Calculated properties

MACE-MPA-0 (machine-learned potential) gives MgCd2ZnSe4 (I-4) a formation energy of -0.81 eV per atom.
LDA predicts that a (110) slab of L10 MnGa (P4/mmm) (15.1 Å film) has a density of states within about 0.2 eV of the Fermi level of 0.582 states/eV per atom, a spin polarisation near the Fermi level of -25.67 % and a largest spin moment on one atom of 3.413 μB.
LDA predicts that Ti8CN3 (Cmmm) has a density of states within about 0.4 eV of the Fermi level of 0.540 states/eV per atom.
Measurements on CdIn2Se4 (I-4) find a = 5.81 Å (β, 300 K) and a density of 5.54 g/cm³ (β). r2SCAN gives defect chalcopyrite CdIn2Se4 (I-4) a lattice constant a of 5.943 Å, a lattice constant c of 11.66 Å, a density of 5.307 g/cm³, a mean distance to the nearest neighbour of 2.616 Å and a mean distance from Se to its 3 nearest neighbours of 2.628 Å.
PBEsol predicts that ordered GeSe0.5Te0.5 (Cm) has a formation energy of -0.17 eV per atom.
PBE gives ordered Mo0.5W0.5O3 (P4mm) a formation energy of -2.06 eV per atom.
MACE-MPA-0 (machine-learned potential) predicts that MgCd2ZnSO3 (Pm) has a volume of 17.1 Å³ per atom.
LDA gives the (100) surface of In5As4Sb (I-4m2) (8.8 Å film) (remark: doubtful: it includes the strain energy of another functional's geometry) a surface energy of 0.61 J/m².
LAK predicts that a (0001) slab of Rh2S3 (R-3c) (7.9 Å film) (remark: doubtful: it includes the strain energy of another functional's geometry) has a surface energy of 0.96 J/m².
PBEsol predicts that the (11-20) surface of RuIr (R-3m) (6.7 Å film) has a surface energy of 3.41 J/m².
Experimentally, SiO2 (P3221) has a formation enthalpy of -910.9 kJ/mol (298 K, Kubaschewski thermochemical tables). MS2 gives α-quartz SiO2 (P3221) (remark: doubtful: it includes the strain energy of another functional's geometry) a formation energy of -2.92 eV per atom.
PBE gives a (100) slab of ordered PdGe0.5Si0.5 (Pmn2_1) (3.5 Å film) a work function of 4.71 eV.
In experiments on Ni (Fm-3m), the mean surface energy is 2.28 J/m² (solid-vapor surface). PBE gives a (0001) slab of hcp Ni (P6_3/mmc) (4.1 Å film) a surface energy of 1.80 J/m².
HSE06@PBE gives a (100) slab of ordered Ga0.5Al0.5N (Pmn2_1) (9.5 Å film) a theoretical band gap of 3.59 eV.
PBE+D3(BJ) predicts that a two-dimensional crystal of Li4OI2 (I4/mmm) (1 layer) has a theoretical band gap of 4.50 eV.
LAK gives a neutral Sn interstitial in TaSn3Se8 (P2/m) (24-atom cell) a density of states within about 0.4 eV of the Fermi level of 0.266 states/eV per atom.
PBE+D3(BJ) predicts that the O_i⁰ defect in TaPtS2Se2 (P-3m1) (24-atom cell) has a density of states within about 0.4 eV of the Fermi level of 0.292 states/eV per atom.
PBE+D3(BJ) gives a two-dimensional crystal of 2H-SnS2 (P-3m1) (3 layers) a hole mass (harmonic mean over directions) of 1.783 m_e.
PET-MAD-S 1.6+D3(BJ) (machine-learned potential) predicts that ordered In0.125Ga0.875Se (Pm) has a formation energy of -0.68 eV per atom.
PBE gives the Pb_Se⁰ defect in Pb3S2Se (P-3m1) (36-atom cell, from the pure elements) (remark: doubtful: it includes the strain energy of another functional's geometry) a formation energy of 3.17 eV.
MACE-MPA-0 (machine-learned potential) gives the O_i⁰ defect in Au4Al5Zn3 (P-42m) (24-atom cell, from the pure elements) a formation energy of -2.40 eV.
HSEsol predicts that a two-dimensional crystal of WSeTe (P6_3mc) (1 layer) has a theoretical smallest direct gap of 2.058 eV.
PET-OMat-S (machine-learned potential) gives FeTeSe (Pmn21) a transverse speed of sound in a polycrystal of 3.118 km/s and an elastic Debye temperature of 386.0 K.
Experimentally, WC (hexagonal, P-6m2) has a formation enthalpy of -9.1 kcal/mol. r2SCAN gives WC (P6_3mc) a formation energy of 0.41 eV per atom.
PBE gives a (11-20) slab of InAl2Sb3 (P3m1) (8.8 Å film) an electron affinity of 4.03 eV.
r2SCAN gives a neutral V vacancy in TiVO4 (P1) (36-atom cell) a net spin moment of the cell of 1 μB and a largest spin moment on one atom of 0.379 μB.
LDA+SOC gives W3MoSe4Te2S2 (Pm) (remark: doubtful: it includes the strain energy of another functional's geometry) an energy of mixing from W3MoSe4Te4 and W3MoSe4S4 in the Pm structure of 12.76 meV/atom.
PBE gives a (010) film of ZrO2 (about 8 Å thick) an ionization energy of 3.70 eV.
HSEsol gives a two-dimensional crystal of edgarbaileyite (Hg6Si2O7) (2 layers) a theoretical band gap of 2.63 eV.
LDA gives a (100) slab of C38-type MnAlGe (7.7 Å film) a density of states within about 0.2 eV of the Fermi level of 0.632 states/eV per atom, a spin polarisation near the Fermi level of -10.37 % and a largest spin moment on one atom of 3.055 μB.
Experimentally, Cu2SnS3 (Cc) has an ionisation energy of 5.18 eV (powder, photoemission yield spectroscopy). PBE predicts that a (010) slab of mohite (Cu2SnS3) (5.8 Å film) has an ionization energy of 4.92 eV.
PBE predicts that ZnSiS3 (Cc) (remark: doubtful: it includes the strain energy of another functional's geometry) has a formation energy of -0.63 eV per atom.